DFT results

crystal; symmetry; case; functional; result; experiment
rhombohedral Hf3W2N5; R-3m, No. 166; -; WC; DOS within ~0.2 eV of E_F 0.406 states/eV per atom; -
PtCu2Ga2; R3m; -; DFT (r2SCAN); DOS within ~0.2 eV of E_F 0.400 states/eV per atom; -
Nb2Ru3Co3; P-4m2; +0.5% uniaxial strain along [100]; DFT (PBEsol); "DOS within ~0.2 eV of E_F 1.074 states/eV per atom; strain energy 0.138 meV atom⁻¹; applied uniaxial stress (σ > 0 for tension) 0.986 GPa"; -
rhombohedral HfNbC2; R-3m, No. 166; lattice fixed to that of TaNbC2; LAK; DOS within ~0.2 eV of E_F 0.229 states/eV per atom; -
cubic NbN; Fm-3m, No. 225; -; DFT (r2SCAN); "DOS within ~0.2 eV of E_F 0.474 states/eV per atom; isotropic shear modulus μ (Hill approximation) 124.8 GPa; E_Hill 331.8 GPa; C11 674.1 GPa; C12 149.9 GPa; C44 72.02 GPa"; shear modulus 165 GPa (Voigt average of elastic constants measured by neutron scattering), Young's modulus 400 GPa (sound velocity), C11 608 GPa (295 K, neutron scattering), C12 134 GPa (295 K, neutron scattering), C44 117 GPa (295 K, neutron scattering)
orthorhombic SnGe9; Imm2, No. 44; at 2 GPa; GFN1-xTB (tight binding); DOS within ~0.2 eV of E_F 0.033 states/eV per atom; -
MoIr; R-3m; +3% biaxial strain in the (0001) plane; DFT (PBEsol); "DOS within ~0.2 eV of E_F 0.830 states/eV per atom; Fermi velocity averaged over the Fermi surface 6.128 10⁵ m/s; strain energy 50.83 meV atom⁻¹; mean in-plane normal stress in the tension-positive convention 17.95 GPa"; -
Y3Si2F; P-4m2; -; DFT (PBEsol); DOS within ~0.2 eV of E_F 0.774 states/eV per atom; -
Ta2W2Mo; I4mm; +2% biaxial strain in the (001) plane; DFT (PBE); "DOS within ~0.2 eV of E_F 0.542 states/eV per atom; strain energy 18.05 meV atom⁻¹; mean in-plane normal stress in the tension-positive convention 8.570 GPa"; -
rhombohedral Ti3VWC5; R3m, No. 160; -; DFT (PBEsol); DOS within ~0.2 eV of E_F 0.402 states/eV per atom; -
CrTaTe4; P2/m; -1% uniaxial strain along [010]; rev-vdW-DF2; "DOS within ~0.2 eV of E_F 0.393 states/eV per atom; spin polarization near the Fermi level -8.21 %; largest on-site spin moment 2.657 Bohr magnetons; strain energy 0.451 meV atom⁻¹; applied uniaxial stress (σ > 0 for tension) -0.620 GPa"; -
monoclinic Si4GeC2Sn; Pm, No. 6; biaxially strained by +1.5% in the (100) plane; DFT (PBE); DOS within ~0.2 eV of E_F 0.251 states/eV per atom; -